Calculated properties

compound  symmetry  system  functional  remark  heat of formation [eV atom⁻¹]  measured
Pt2GeSi  Pmn21  -  SevenNet-l3i5 (machine-learned potential)  -  -0.60  -
Ti2VMoSi8  C222, no. 21  -  r2SCAN  -  -0.47  -
Bi2TaSbO8  Immm, no. 71  -  PBE  -  -1.67  -
Zr2TiSnN4Cl4  Fmm2, no. 42  -  PBE+D3(BJ)  -  -1.36  -
CdI2-type palladium ditelluride  -  -  PET-MAD-S 1.6 (machine-learned potential)  -  -0.35  formation enthalpy = -75.75 kJ/mol (298.15 K, solution calorimetry)
BaSrHf6O12  R3m, no. 160  -  LAK  doubtful: it includes the strain energy of another functional's geometry  -3.09  -
In2Al2S5O  C2, no. 5  -  PBEsol  -  -0.99  -
InGa3As4  Cm  -  PET-MAD-S 1.6 (machine-learned potential)  -  -0.40  -
TaNb5N6  P-62m, no. 189  -  r2SCAN  -  -1.34  -
Hf3VO8  C2/m, no. 12  -  r2SCAN  doubtful: it includes the strain energy of another functional's geometry  -3.53  -
wurtzite AlN  P63mc  -  LDA  doubtful: it includes the strain energy of another functional's geometry  -1.78  formation enthalpy = -318 kJ/mol (298 K, Kubaschewski thermochemical tables)
Zr4NbC3N2  Imm2, no. 44  -  PET-MAD-S 1.6 (machine-learned potential)  -  -1.37  -
Pb2SnS3  P2_1/m, no. 11  -  PBE  -  -0.51  -
LiSrAl3P4  P-43m, no. 215  -  PBEsol  -  -0.53  -
InAl2N2As  P3m1, no. 156  -  LDA  doubtful: it includes the strain energy of another functional's geometry  -0.61  -
InGaSc2O6  Cm, no. 8  -  MACE-MPA-0 (machine-learned potential)  -  -2.69  -
HfZrCl8  P2  -  PBE+D3(BJ)  -  -1.96  -
Ba4Zr2TiNbO12  I4/mmm  -  SevenNet-0 (machine-learned potential)  -  -3.12  -
Nb2WV3C3  R3, no. 146  -  r2SCAN  -  -0.50  -
LaAu  Cmcm, no. 63  -  LDA  doubtful: it includes the strain energy of another functional's geometry  -0.76  -
HgCd2S2Se  P3m1, no. 156  -  PBEsol  -  -0.47  -
chalcopyrite cadmium germanium arsenide  I-42d, no. 122  -  PBE+D3(BJ)  doubtful: it includes the strain energy of another functional's geometry  -0.03  formation enthalpy = -64.8 kJ/mol
Al3GaTe2Se2  C2  -  r2SCAN  doubtful: it includes the strain energy of another functional's geometry  -0.24  -
ThCr2Si2-type BaZn2P2  -  -  r2SCAN  -  -0.82  -
InGaSeTe  Cm, no. 8  -  r2SCAN  doubtful: it includes the strain energy of another functional's geometry  -0.52  -
InSbTe2Se  -  atomically thin sheet  LDA  doubtful: it includes the strain energy of another functional's geometry  -0.14  -
normal spinel magnesium aluminate  -  -  PBEsol  -  -3.05  formation enthalpy = -2300.3 kJ/mol (spinel, 298 K, assessed for consistency with phase equilibria)
RuRh5  C2/m, no. 12  -  PET-OMat-S (machine-learned potential)  -  0.01  -
Al3In  Pm-3m  -  MACE-MPA-0 (machine-learned potential)  -  0.15  -
SnSi7C4Ge4  P3m1  -  LDA  -  0.38  -
Al3GaP3As  Cm  -  PBE+D3(BJ)+SOC  doubtful: it includes the strain energy of another functional's geometry  -0.50  -
Mg3Br4Cl2  -  atomically thin sheet  PW91  -  -1.75  -